DFT results

2H-SiC in P63mc was studied in PBEsol, where its lowest q = 0 optical phonon frequency ν_opt (minus sign if imaginary) equals 253.4 1/cm and its mean clamped-ion dielectric constant equals 7.128. In experiments on SiC (P63mc), the electronic permittivity is 6.84 (along c, long-wavelength limit of Cauchy fit to measured indices).